DFT results

[r²SCAN] Al3Zn3Zr2 (space group Pmmm, #47): density of states within about 0.2 eV of the Fermi level = 0.281 states/eV per atom
[GGA-PBEsol] Cu4Rh5 (space group I4/mmm, #139), on the lattice of Rh5Pt4: density of states within about 0.2 eV of the Fermi level = 1.593 states/eV per atom, spin polarisation near the Fermi level = -3.40 %, largest spin moment on one atom = 0.616 μB
[r2SCAN+rVV10] FeGe2ScTa (space group C2/m, #12): density of states within about 0.2 eV of the Fermi level = 0.358 states/eV per atom
[GGA-PBEsol] ordered ScP0.5Sb0.5 (space group P63/mmc, #194), on the lattice of Sc2PBi: density of states within about 0.2 eV of the Fermi level = 0.573 states/eV per atom, shear modulus (Hill average) = 30.49 GPa, Young's modulus (Hill average) = 80.47 GPa, elastic constant C11 = 89.78 GPa, elastic constant C12 = 57.47 GPa, elastic constant C13 = 65.69 GPa
[GGA-PBEsol] Ni4In3Sn2Sb (space group P3m1), -3.6% biaxial strain in the (0001) plane: density of states within about 0.2 eV of the Fermi level = 0.356 states/eV per atom, energy relative to the unstrained cell = 23.13 meV/atom, mean in-plane stress, positive in tension = -5.755 GPa
[LDA (VWN)] ordered Sn2CTe0.5Se0.5 (space group P-6m2, #187): density of states within about 0.2 eV of the Fermi level = 0.436 states/eV per atom
[HSE] fct iron platinum, at 4 GPa: density of states within about 0.2 eV of the Fermi level = 0.350 states/eV per atom, spin polarisation near the Fermi level = -42.65 %, largest spin moment on one atom = 3.352 μB [experiment: FePt (P4/mmm): ordered moment 2.8 μB (for Fe, by neutron diffraction, on a bulk sample)]
[GGA-PBEsol] Au3InMn (space group P21/m, #11): density of states within about 0.2 eV of the Fermi level = 0.315 states/eV per atom, spin polarisation near the Fermi level = -7.03 %, largest spin moment on one atom = 3.945 μB
[BEEF-vdW] ordered SnTe0.5Se0.5 (space group P-6m2, #187): density of states within about 0.2 eV of the Fermi level = 0.122 states/eV per atom
[r²SCAN] Al3FePd2 (space group P4/mmm, #123): density of states within about 0.2 eV of the Fermi level = 0.420 states/eV per atom, shear modulus (Hill average) = 75.05 GPa, Young's modulus (Hill average) = 197.6 GPa, elastic constant C11 = 275.2 GPa, elastic constant C12 = 113.9 GPa, elastic constant C13 = 158.8 GPa
[GGA-PBEsol] CoFe5 (space group Amm2), +1.6% uniaxial strain along [100] (remark: doubtful): density of states within about 0.2 eV of the Fermi level = 1.168 states/eV per atom, spin polarisation near the Fermi level = 5.12 %, largest spin moment on one atom = 1.000 μB, energy relative to the unstrained cell = 3.728 meV/atom, uniaxial stress, positive in tension = 7.385 GPa
[optB86b-vdW] ReS2Se2Sn (space group P-3m1, #164): density of states within about 0.2 eV of the Fermi level = 0.551 states/eV per atom, spin polarisation near the Fermi level = 56.84 %, largest spin moment on one atom = 0.841 μB
[GGA-PBEsol] AlCrNi2C (space group P4/mmm): density of states within about 0.2 eV of the Fermi level = 0.677 states/eV per atom, spin polarisation near the Fermi level = -35.88 %, shear modulus (Hill average) = 107.8 GPa, Young's modulus (Hill average) = 278.4 GPa, elastic constant C11 = 397.8 GPa, elastic constant C12 = 110.1 GPa
[r²SCAN] KO6PbTa2 (space group Fm-3m, #225), -2% uniaxial strain along [110]: density of states within about 0.2 eV of the Fermi level = 0.234 states/eV per atom, energy relative to the unstrained cell = 3.836 meV/atom, uniaxial stress, positive in tension = -4.492 GPa
[GGA-PBEsol] Au2SeTe2 (space group C2/m, #12) (remark: doubtful: the cells may differ in a second way, such as a distortion that only some of them made, so their differences needn't come from the stated change): density of states within about 0.2 eV of the Fermi level = 0.481 states/eV per atom
[WC] Cr2B (dichromium boride) (space group I4/mcm, #140), -1% biaxial strain in the (001) plane: density of states within about 0.2 eV of the Fermi level = 0.847 states/eV per atom
[LDA] Co5Si (space group P-3m1, #164): density of states within about 0.2 eV of the Fermi level = 1.601 states/eV per atom, spin polarisation near the Fermi level = -68.70 %, largest spin moment on one atom = 1.575 μB
[WC] Ni2PdPtW2 (space group P4mm, #99): density of states within about 0.2 eV of the Fermi level = 0.873 states/eV per atom
[mBEEF] simple cubic barium bismuthate: density of states within about 0.2 eV of the Fermi level = 0.156 states/eV per atom
[AM05] Fe3OsTa4 (space group P4/mmm, #123): density of states within about 0.2 eV of the Fermi level = 0.677 states/eV per atom, spin polarisation near the Fermi level = 59.01 %, largest spin moment on one atom = 1.463 μB
[LDA] NbS6TiV (space group Cm, #8), -1.5% uniaxial strain along [010]: density of states within about 0.2 eV of the Fermi level = 0.901 states/eV per atom, largest spin moment on one atom = 0.000 μB
[LDA] CrCl3 (chromium trichloride) (space group Pm-3m, #221), on the lattice of MoCl3: density of states within about 0.2 eV of the Fermi level = 1.377 states/eV per atom, mean Fermi velocity = 1.578 10⁵ m/s, spin polarisation near the Fermi level = 98.10 %, largest spin moment on one atom = 3.121 μB [experiment: unstrained CrCl3 (vacancy-ordered CdCl2 type): ordered moment 3 μB (for Cr)]
[WC] C5Si2Ti2W (space group P3m1, #156): density of states within about 0.2 eV of the Fermi level = 0.382 states/eV per atom
[r²SCAN] Al4CoNiW2 (space group P4mm, #99): density of states within about 0.2 eV of the Fermi level = 0.496 states/eV per atom, shear modulus (Hill average) = 90.33 GPa, Young's modulus (Hill average) = 235.1 GPa, elastic constant C11 = 392.1 GPa, elastic constant C12 = 77.13 GPa, elastic constant C13 = 148.4 GPa
[GGA-PBEsol] Heusler Co2FeGa: density of states within about 0.2 eV of the Fermi level = 0.290 states/eV per atom, mean Fermi velocity = 5.893 10⁵ m/s, spin polarisation near the Fermi level = 47.98 %, largest spin moment on one atom = 2.720 μB, magnetocrystalline anisotropy (positive for an easy axis) = 0.000 meV/atom, magnetocrystalline anisotropy per volume (positive for an easy axis) = 0.000 MJ/m³
[GGA-PBEsol] Cr3Ni (space group Pm-3n, #223), +0.5% biaxial strain in the (001) plane: density of states within about 0.2 eV of the Fermi level = 1.458 states/eV per atom, energy relative to the unstrained cell = 0.906 meV/atom, mean in-plane stress, positive in tension = 2.770 GPa
[GGA-PBEsol] Al3Ga2Hg3Pd (space group P-62m, #189) (remark: doubtful): density of states within about 0.2 eV of the Fermi level = 0.407 states/eV per atom
[GGA-PBEsol] BiC2HgZr4 (space group P-6m2, #187): density of states within about 0.2 eV of the Fermi level = 0.529 states/eV per atom
[r²SCAN] NbSbTe (space group P4/nmm, #129): density of states within about 0.2 eV of the Fermi level = 1.020 states/eV per atom
[r²SCAN] Ge2NbSi2W (space group C2/m, #12), -0.8% biaxial strain in the (001) plane: density of states within about 0.2 eV of the Fermi level = 0.249 states/eV per atom, energy relative to the unstrained cell = 2.579 meV/atom, mean in-plane stress, positive in tension = -3.265 GPa
[AM05] HfNiSi3 (space group Cmmm, #65): density of states within about 0.2 eV of the Fermi level = 0.203 states/eV per atom
[LDA] MoTa2W4 (space group R-3m, #166): density of states within about 0.2 eV of the Fermi level = 0.404 states/eV per atom